First-principles data

r2SCANh run on W2HgSe2S2 (P-3m1) finished: calculated band gap = 1.0 eV
HSE run on Au2ZnO4 (Fddd) finished: calculated band gap = 2.5 eV
r²SCAN run on Zr32Au14C16PS (Amm2) finished: calculated band gap = 0.0 eV
HSE run on RbTiO(OH)3 (R-3) finished: calculated band gap = 6.5 eV
r²SCAN run on iron (Pmmm) finished: calculated band gap = 0.0 eV [measured: Fe (Im-3m): band gap = 0 eV (a metal, no gap)]
r²SCAN run on GaZr2Si3 (Pmma) finished: calculated band gap = 0.0 eV
HSE run on Y3AsS3 (Pm-3m) finished: calculated band gap = 1.0 eV
HSE run on Al2GaAs2P (Cmc21) finished: calculated band gap = 2.2 eV
HSE run on Sn2NaI4Br (Cmcm) finished: calculated band gap = 1.8 eV
r2SCAN+U run on LaCu2O4 (C2/c) finished: calculated band gap = 0.4 eV
HSE run on TcGa7Si8O28 (P2) finished: calculated band gap = 2.6 eV
r²SCAN run on RaCu2ThS4 (Cm) finished: calculated band gap = 1.6 eV